Compound  Space group  System  Functional  Remark  Result  measured
GaInO$_3$  No. 12  -  PBE  -  volume 12 A^3/atom  GaInO3 (P63/mmc): volume 11.42 Å³/atom (diffraction)
rock-salt PbTe  Fm-3m  +1.6% biaxial strain in the (111) plane  PBEsol  -  E(ε) − E(0) 3.084 meV per atom; mean in-plane normal stress in the tension-positive convention 0.955 GPa  -
Mn$_3$Fe$_9$Co$_4$  No. 47  -1.5% uniaxial strain along [001]  MEAM (force field)  -  E(ε) − E(0) 0.935 meV per atom; uniaxial normal stress (compression negative) -1.721 GPa  -
Ba$_2$PbSnO$_6$  No. 123  -  PBEsol  -  cell length a 5.959 Å; cell length c 4.213 Å; crystal density 7.732 g/cm3; ⟨d$_{NN}$⟩ 2.255 Å; minimum first-shell coordination distance d$_{min}$ of O 2.055 Å; maximum distance from O to its first-shell neighbors 2.158 Å  -
Hg$_2$Cd$_2$SeTe$_3$  No. 47  -  r2SCAN  doubtful  density of states within about 0.2 eV of the Fermi energy 0.370 states/eV per atom  -
GaSbSeTe$_2$  No. 44  -  PBEsol  -  formation enthalpy -0.1 eV per atom  -
MgZnSiO4  Imma  -1.2% uniaxial strain along [010]  r2SCAN  -  maximum distance from Mg to its first-shell neighbors 2.074 Å; average lateral strain 0.344 %  -
CuC$_5$N$_3$H$_4$S  No. 4  at 2 GPa  r²SCAN+D3(BJ)  doubtful  hole effective mass (harmonic mean over directions) 1.546 m_0  -
SnGe3Te4  R-3m  +0.8% biaxial strain in the (10-10) plane  PBEsol  -  E(ε) − E(0) 1.041 meV per atom; mean in-plane normal stress in the tension-positive convention 0.828 GPa  -
Sn3GeSi2  Imm2  -  PET-MAD-S 1.6 (machine-learned potential)  -  volume 28 A^3/atom  -
MnFeCo  No. 156  +2.4% uniaxial strain along [11-20]  MACE-MPA-0 (machine-learned potential)  -  E(ε) − E(0) 3.097 meV per atom; uniaxial normal stress (compression negative) 3.482 GPa  -
TiMoC  I-4m2  -  PBE  -  volume 13 A^3/atom  -
NiSn  No. 62  -1.5% uniaxial strain along [001]  PBEsol  -  density of states within about 0.2 eV of the Fermi energy 0.289 states/eV per atom; E(ε) − E(0) 0.495 meV per atom; uniaxial normal stress (compression negative) -0.636 GPa  -
K$_2$CuAs  No. 63  -  PBE  -  hole effective mass (harmonic mean over directions) 1.670 m_0  -
MoN  P63/mmc  +2% biaxial strain in the (0001) plane  MACE-MPA-0 (machine-learned potential)  -  lowest zone-center optical phonon frequency (negative if imaginary) 97.72 cm^-1  -
Pd (palladium)  -  -  LAK  -  volume 16 A^3/atom  volume 14.71 Å³/atom (diffraction)
WZrS$_2$Te$_2$  No. 187  -  LDA  -  volume 21 A^3/atom  -
TaZr$_4$Ti$_3$Si$_8$  No. 6  -  MACE-MPA-0 (machine-learned potential)  without LO-TO splitting  highest phonon wavenumber at q = 0 (without LO–TO splitting) 390 cm^-1  -
FeSb2  Pnnm  -  PBE  -  crystal density 8.037 g/cm3; ⟨d$_{NN}$⟩ 2.575 Å; cell length a 5.757 Å; lattice parameter b 6.505 Å; cell length c 3.303 Å; mean Sb-site bond distance (CN = 4) 2.671 Å  density 8.154 g/cm³ (loellingite, 298 K), a = 5.833, b = 6.736, c = 3.197 Å (diffraction, on the paper's own axes)
GeSiO4  Fmmm  at 16 GPa  PBEsol  -  hole effective mass (harmonic mean over directions) 1.709 m_0  -
Ta  Im-3m  -  LDA  -  volume 17 A^3/atom  volume 18.01 Å³/atom (diffraction)
VMoN$_2$  No. 25  -  LAK  -  calculated energy band gap 0.0 eV  -
TaReS$_2$Te$_2$  No. 187  -  PBEsol  doubtful: it includes the strain energy of another functional's geometry  formation enthalpy -0.5 eV per atom  -
1T-nickel ditelluride  -  -  LDA  -  volume 21 A^3/atom  volume 22.94 Å³/atom (diffraction)